{"formula": "InSn2NbO6", "sg": "P4/mmm, No. 123", "xc": "HSE06@PBE", "calculated minimum vertical band gap [eV]": 2.715}
{"formula": "CdSiO2", "sg": "P-6m2", "xc": "PBE", "electronic density of states near the Fermi level (within about 0.2 eV) [states/eV per atom]": 0.055}
{"formula": "3C-SiC", "case": "uniaxially strained by -1% along [001]", "xc": "GFN1-xTB (tight binding)", "volume per atom [A^3/atom]": 11.2, "observed": "unstrained SiC (F-43m): volume 10.35 Å³/atom (diffraction)"}
{"formula": "monoclinic WO3", "sg": "P21/c, No. 14", "case": "-2% isotropic strain within the (001) plane", "xc": "PET-OMat-S (machine-learned potential)", "remark": "doubtful", "energy relative to the unstrained structure [meV/atom]": 4.264, "average in-plane normal stress (+ tensile, − compressive) [GPa]": -2.481}
{"formula": "MnB2", "sg": "P6/mmm, No. 191", "case": "in the unit cell of TiB2", "xc": "PBEsol", "lowest ω_opt(Γ) (< 0 if imaginary) [cm⁻¹]": 278.4}
{"formula": "GaS", "case": "two-dimensional crystal", "xc": "HSE06@PBE", "conduction band minimum below the vacuum level [eV]": 3.50}
{"formula": "CdZnGa4O8", "sg": "F-43m, No. 216", "case": "at p = 20 GPa", "xc": "PBEsol+D3", "calculated energy band gap [eV]": 2.43}
{"formula": "Ba3SrO2I4", "sg": "Cm, No. 8", "xc": "PBE", "calculated energy band gap [eV]": 3.19}
{"formula": "BaPbSn2O6", "sg": "P4/mmm, No. 123", "case": "uniaxially strained by -1.6% along [110]", "xc": "PW91", "calculated minimum vertical band gap [eV]": 1.563}
{"formula": "In5AlP2As4", "sg": "Cm, No. 8", "xc": "HSE06+D3(BJ)", "calculated minimum vertical band gap [eV]": 0.782}
{"formula": "Li2SrTaNbO7", "sg": "Cmmm, No. 65", "xc": "PBE", "remark": "doubtful: it includes the strain energy of another functional's geometry", "total-energy difference E − E(ordered I4mm) [meV/atom]": 0.342}
{"formula": "ZrNb2", "sg": "Fd-3m, No. 227", "case": "in the unit cell of ZrV2", "xc": "SCAN", "calculated energy band gap [eV]": 0.00}
{"formula": "RbLaF4", "sg": "R-3m, No. 166", "case": "+0.8% isotropic strain within the (0001) plane", "xc": "PBE0@PBE", "remark": "doubtful: the result may have an error that comes from the set-up or the analysis", "calculated energy band gap [eV]": 11.58}
{"formula": "TaVO5", "sg": "I4mm", "xc": "AM05", "remark": "doubtful: it includes the strain energy of another functional's geometry", "formation enthalpy [eV atom⁻¹]": -2.41}
{"formula": "Ni3Fe", "sg": "Fm-3m", "xc": "PBE", "remark": "doubtful", "electronic density of states near the Fermi level (within about 0.2 eV) [states/eV per atom]": 0.987, "spin polarization near the Fermi level [%]": -57.17}
{"formula": "MoSi3C4", "sg": "P3m1, No. 156", "xc": "PBEsol", "electronic density of states near the Fermi level (within about 0.2 eV) [states/eV per atom]": 0.260, "G_VRH [GPa]": 90.74, "Young's modulus (Voigt–Reuss–Hill average) [GPa]": 239.5, "c11 [GPa]": 390.2, "c12 [GPa]": 144.1, "c13 [GPa]": 113.6}